An ultrathin sheet of Sb₂SSeTe (+3% biaxial strain in its plane) was studied in PBE (remark: doubtful), where its E_vac − E_CBM equals 4.58 eV.
Li [Fm-3m] was studied in PBEsol, where its atomic volume equals 20.0 Å^3/atom. In experiments on it, the volume is 21.35 Å³/atom (diffraction).
Within PBE, half-Heusler lithium zinc phosphide (-2% biaxial strain in the (001) plane) is found to have a mh* (harmonic average over directions) of 0.223 m_0.
An ultrathin sheet of GeSe (germanium(II) selenide) (+1.6% uniaxial strain in its plane, at right angles to a shortest lattice vector, other dimensions held) was studied in LAK (remark: doubtful), where its E_vac − E_CBM equals 3.68 eV.
Within PBEsol, TlGaSeTe [P4mm] is found to have a volumetric mass density of 7.934 g/cc, an average nearest-neighbor distance ⟨dNN⟩ of 3.048 Å, an a of 3.410 Å, a unit-cell parameter c of 8.653 Å and an avg. NN distance at the Tl site (13 neighbors) of 3.461 Å.
Within PBE, Pt2CuAl [I-4m2] is found to have a calculated band gap Eg of 0.00 eV.
Within LDA, CoIr₂NiSi₄ [Pm] (at 12 GPa) is found to have a density of states within about 0.2 eV of the Fermi energy of 0.403 states/eV per atom.
ordered AlSe₀.₇₅S₀.₂₅ [P3m1] (-3% biaxial strain in the (0001) plane) was studied in PBE+D3(BJ), where its atomic volume equals 22.6 Å^3/atom.
Within PBE, Si2GeP4 [P21/m] (+3% uniaxial strain along [001]) is found to have an energy relative to the unstrained structure of 3.059 meV per atom and a uniaxial normal stress (compression negative) of 1.132 GPa.
Be3ZnO4 [Amm2] (+2.25% uniaxial strain along [010], other dimensions held) was studied in PBE, where its electron band mass equals 0.46 m_0.
Within HSE03, alpha-V2O5 [Pmmn] is found to have a calculated band gap Eg of 3.03 eV. Measurements on it find a band gap of 2.4 eV.
Within LDA, Ti (titanium) [Fm3̄m] is found to have an atomic volume of 16.1 Å^3/atom. Experiment gives Ti (P63/mmc) a volume of 17.66 Å³/atom (diffraction).
Within HSE06, CuAu-ordered Ga2AsSb [P-4m2] is found to have a calculated band gap Eg of 0.66 eV. In experiments on GaAs0.5Sb0.5 (alloy, F-43m), the band gap is 0.81 eV.
InAlGa2S6 [Cm] was studied in PBEsol (remark: doubtful), where its mh* (harmonic average over directions) equals 1.496 m_0.
ordered Sn₀.₅Si₀.₅C [P6₃mc] was studied in PBEsol, where its atomic volume equals 13.1 Å^3/atom.
PdSeS [Pca2₁] (+2% biaxial strain in the (001) plane, other dimensions held) was studied in PBE (remark: doubtful), where its density of states within about 0.4 eV of the Fermi energy equals 0.235 states/eV per atom.
Within HSE06@PBE, ordered Mg₀.₃₇₅Hg₀.₆₂₅S₀.₈₇₅Se₀.₁₂₅ [P3m1] is found to have a calculated smallest direct gap of 0.819 eV.
VNbS₄ [Pmma] was studied in PBE, where its bulk elastic modulus equals 32 GPa.
Within PBEsol, Au (gold) [Fm3̄m] is found to have a volumetric mass density of 19.23 g/cc, an average nearest-neighbor distance ⟨dNN⟩ of 2.887 Å, an a of 4.082 Å and an avg. NN distance at the Au site (12 neighbors) of 2.887 Å. As measured, it has a density of 19.3 g/cm³ (native gold) and a = 4.08 Å (fcc).
An ultrathin sheet of In₄Ga₂Se₅S (-0.75% biaxial strain in its plane) was studied in PBE0@PBE, where its calculated smallest direct gap equals 3.474 eV.
Within PBE, C14 HfFe2 [P63/mmc] (remark: doubtful) is found to have a density of states within about 0.4 eV of the Fermi energy of 0.869 states/eV per atom.
SrHgPI [Pmm2] was studied in GW (G0W0 from PBE), where its calculated band gap Eg equals 1.98 eV.
Nb2Ti3W3N8 [P3m1] was studied in r²SCAN, where its a equals 2.893 Å, its unit-cell parameter c equals 22.50 Å, its volumetric mass density equals 10.11 g/cc, its average nearest-neighbor distance ⟨dNN⟩ equals 2.160 Å, its shortest W–neighbor distance in the first coordination shell equals 2.135 Å and its largest W–ligand distance in the first coordination shell equals 2.185 Å.
Within PBEsol, RhCo₇ [C2/m] (-2% uniaxial strain along [001]) is found to have a net magnetic moment μ of 1.53 μB/atom.
Within PBE, CsCl (caesium chloride) [Pm3̄m] (-1.5% biaxial strain in the (110) plane) is found to have an energy relative to the unstrained structure of 1.727 meV per atom and a mean in-plane stress σ∥ (positive = tensile) of -0.439 GPa.
ordered CuS₀.₅Se₀.₅ [P3m1] (+0.75% uniaxial strain along [0001]) was studied in PBEsol+SOC, where its density of states within about 0.4 eV of the Fermi energy equals 0.350 states/eV per atom.
ScInN2 [P-3m1] was studied in PBE0 (remark: doubtful: it includes the strain energy of another functional's geometry), where its energy relative to the P3m1 ordering equals -6.083 meV per atom.
Within EAM (force field), Ta₆Co₇ [R3̄m] is found to have a minimum optical phonon frequency ω_min at the Γ point (imaginary modes negative) of 50.89 cm-1.
Within PBEsol, TlLi₃H₈N₄ [I4̄] is found to have an atomic volume of 10.3 Å^3/atom.
corundum-type gallia (+1.5% uniaxial strain along [1-100]) was studied in PBEsol, where its electron band mass equals 0.22 m_0. Experiment gives Ga2O3 (alpha (corundum, rhombohedral), R-3c) an electron mass of 0.297 m_e (film, in the basal plane, infrared ellipsometry).
An ultrathin sheet of AlGaMgS₄ was studied in WC (remark: doubtful), where its E_vac − EF equals 7.28 eV.
ordered ZnS₀.₇₅Te₀.₂₅ [Cm] was studied in PBE (remark: doubtful), where its mh* (harmonic average over directions) equals 0.330 m_0.